Computed values

r²SCAN run on Cs2VOF5 in I4mm, #107 finished: atomic volume = 20.2 Å^3/atom
PET-MAD-S 1.6 (machine-learned potential) run on RbLiGeF6 in P312, #149 finished: atomic volume = 15.4 Å^3/atom
r2SCAN+rVV10 run on MnCo2AuN in P4/mmm finished: atomic volume = 11.5 Å^3/atom
MACE-MPA-0 (machine-learned potential) run on Rb2SrMgBi2 in P-4m2, #115 finished: atomic volume = 41.5 Å^3/atom
optB88-vdW run on TiB in Pnma finished: atomic volume = 10.7 Å^3/atom [lab value: volume = 10.67 Å³/atom (diffraction)]
LDA run on Ta3Pd in Cmmm, #65 finished: atomic volume = 16.3 Å^3/atom
PBEsol run on CdSb2 in Pna2_1, #33 finished: atomic volume = 35.0 Å^3/atom
PET-OMAD-S (machine-learned potential) run on CoCN2 in P6_3/mmc, #194, (0001) in-plane biaxial strain of -3% finished: atomic volume = 8.2 Å^3/atom
r2SCAN+SOC run on YTi2N3 in P-3m1, #164 finished: atomic volume = 10.9 Å^3/atom
PBEsol run on Ba2SrSb2AsP3 in Cm, #8 finished: atomic volume = 27.5 Å^3/atom
PBEsol run on BC8 Si finished: atomic volume = 18.0 Å^3/atom [lab value: volume = 18.26 Å³/atom (diffraction)]
r²SCAN run on delafossite AgInO2 finished: atomic volume = 14.8 Å^3/atom [lab value: volume = 14.63 Å³/atom (diffraction)]